At the PBE+D3(BJ) level, CdCl$_2$ (space group R-3m) (+3% (0001) biaxial strain) (remark: without LO-TO splitting) shows a highest optical phonon frequency at Γ of 216 cm⁻¹. According to PBEsol, Cs$_2$NaCuO$_2$ (space group C2/m) (remark: without LO-TO splitting) has a highest optical phonon frequency at Γ of 614 cm⁻¹. According to GFN1-xTB (tight binding), ordered Ge$_{0.75}$Si$_{0.25}$ (space group P-6m2) (-1% axial strain in the [0001] direction) (remark: without LO-TO splitting) has a highest optical phonon frequency at Γ of 379 cm⁻¹. At the PET-MAD-S 1.6 (machine-learned potential) level, TaNb2P3 (space group Immm) (remark: without LO-TO splitting) shows a highest optical phonon frequency at Γ of 404 cm⁻¹. At the PBE+D3(BJ) level, Bi2Pd (space group I4/mmm) (-3.6% uniaxial strain along [110]) (remark: without LO-TO splitting) shows a highest optical phonon frequency at Γ of 109 cm⁻¹. At the PBE level, CdSiNSb (space group P3m1) (+1.5% axial strain in the [1-100] direction) (remark: without LO-TO splitting) shows a highest optical phonon frequency at Γ of 835 cm⁻¹. According to PBE, Al$_2$PN (space group P-4m2) (remark: without LO-TO splitting) has a highest optical phonon frequency at Γ of 509 cm⁻¹. According to EAM (force field), W6Mo (space group Fmmm) (remark: without LO-TO splitting) has a highest optical phonon frequency at Γ of 254 cm⁻¹. According to PBEsol, an atomically thin sheet of PtAsF (remark: without LO-TO splitting) has a highest optical phonon frequency at Γ of 343 cm⁻¹. According to GFN1-xTB (tight binding), Sn$_4$Si$_3$C (space group Pm) (remark: without LO-TO splitting) has a highest optical phonon frequency at Γ of 754 cm⁻¹. At the rigid-ion Morse (force field) level, rutile TiO2 (space group P42/mnm) (at 4.5 GPa) (remark: without LO-TO splitting) shows a highest optical phonon frequency at Γ of 907 cm⁻¹. Experiment gives TiO2 (rutile, P42/mnm) at ambient pressure a highest zone-centre phonon of 826 cm⁻¹ (Raman-active B2g mode). According to PBEsol, AsNbO$_4$ (space group Cmmm) (remark: without LO-TO splitting) has a highest optical phonon frequency at Γ of 688 cm⁻¹. According to PBE, Sc3AlO6 (space group R3) (remark: without LO-TO splitting) has a highest optical phonon frequency at Γ of 645 cm⁻¹. At the PBEsol level, ordered AlP$_{0.25}$As$_{0.75}$ (space group Pmm2) (+3% (001) biaxial strain) (remark: without LO-TO splitting) shows a highest optical phonon frequency at Γ of 398 cm⁻¹. According to GFN1-xTB (tight binding), ordered In$_{0.4}$Ga$_{0.4}$Al$_{0.2}$N (space group Imm2) (remark: without LO-TO splitting) has a highest optical phonon frequency at Γ of 504 cm⁻¹. At the PBE level, wurtzite ZnSe (space group P63mc) (+2% biaxial strain in the (0001) plane, other dimensions held) (remark: without LO-TO splitting) shows a highest optical phonon frequency at Γ of 195 cm⁻¹. When unstrained ZnSe (zinc blende, F-43m) is measured, the highest zone-centre phonon is 205 cm⁻¹ (powder, 300 K, Raman scattering). According to rVV10, ordered W$_{0.25}$Mo$_{0.75}$O$_3$ (space group Pm) (remark: without LO-TO splitting) has a highest optical phonon frequency at Γ of 1008 cm⁻¹. At the PBEsol level, ordered In$_{0.5}$Ga$_{0.5}$P (space group P3m1) (constrained to the InGaAs$_2$ lattice) (remark: without LO-TO splitting) shows a highest optical phonon frequency at Γ of 299 cm⁻¹. Measurements on unstrained In0.5Ga0.5P (alloy, F-43m) find a highest zone-centre phonon of 372 cm⁻¹ (infrared transmission). At the vdW-DF2 level, ε-TiH2 (space group I4/mmm) (+0.8% biaxial strain in the (001) plane) (remark: without LO-TO splitting) shows a highest optical phonon frequency at Γ of 1350 cm⁻¹. According to GFN1-xTB (tight binding), zinc-blende AlAs (space group F-43m) (remark: without LO-TO splitting) has a highest optical phonon frequency at Γ of 337 cm⁻¹. Measurements on it find a highest zone-centre phonon of 363 cm⁻¹ (zinc blende, Raman). According to PBEsol, ordered In$_{0.5}$Sc$_{0.5}$N (space group P3m1) (remark: without LO-TO splitting) has a highest optical phonon frequency at Γ of 561 cm⁻¹. At the PET-OMat-S (machine-learned potential) level, open-framework Si (Si24) (space group Cmcm) (-1.5% (001) biaxial strain) (remark: without LO-TO splitting) shows a highest optical phonon frequency at Γ of 529 cm⁻¹. Measurements on unstrained Si (Fd-3m) find a highest zone-centre phonon of 520 cm⁻¹ (Raman scattering). According to CHGNet 0.3.0+D3(BJ) (machine-learned potential), Li$_2$TaAsO$_6$ (space group R3) (remark: without LO-TO splitting) has a highest optical phonon frequency at Γ of 741 cm⁻¹. According to PET-OMat-S (machine-learned potential), KCuCrN$_2$ (space group P-4m2) (remark: without LO-TO splitting) has a highest optical phonon frequency at Γ of 516 cm⁻¹. At the r2SCAN level, WNi (space group P4/mmm) (+0.8% biaxial strain in the (001) plane) (remark: without LO-TO splitting) shows a highest optical phonon frequency at Γ of 218 cm⁻¹. According to Tersoff (force field), GeSi5 (space group Imm2) (remark: without LO-TO splitting) has a highest optical phonon frequency at Γ of 531 cm⁻¹. According to PET-OMat-S (machine-learned potential), B2 NiSi (remark: without LO-TO splitting) has a highest optical phonon frequency at Γ of 223 cm⁻¹. Measurements on NiSi (Pnma) find a highest zone-centre phonon of 398 cm⁻¹ (film, Raman scattering at room temperature). At the PBE+D3(BJ) level, ordered GaTe$_{0.25}$Se$_{0.5}$S$_{0.25}$ (space group P3m1) (remark: without LO-TO splitting) shows a highest optical phonon frequency at Γ of 310 cm⁻¹. At the r²SCAN+rVV10 level, Se (space group P3$_1$21) (-1.5% (0001) biaxial strain) (remark: without LO-TO splitting) shows a highest optical phonon frequency at Γ of 225 cm⁻¹. Experimentally, unstrained Se (trigonal, P3121) has a highest zone-centre phonon of 29.5 meV (A1 mode, Raman). At the PBE+D3 level, ordered Sn$_{0.5}$Ge$_{0.25}$Si$_{0.25}$ (space group P-4m2) (-1% (001) biaxial strain) (remark: doubtful: the k-mesh, or the interpolation on it, may be too coarse; without LO-TO splitting) shows a highest optical phonon frequency at Γ of 321 cm⁻¹. At the r2SCAN level, Sr$_2$TiNbO$_6$ (space group P4/mmm) (-1.5% (001) biaxial strain) (remark: without LO-TO splitting) shows a highest optical phonon frequency at Γ of 800 cm⁻¹. According to CHGNet 0.3.0 (machine-learned potential), RhSn (space group P6$_3$/mmc) (remark: without LO-TO splitting) has a highest optical phonon frequency at Γ of 138 cm⁻¹.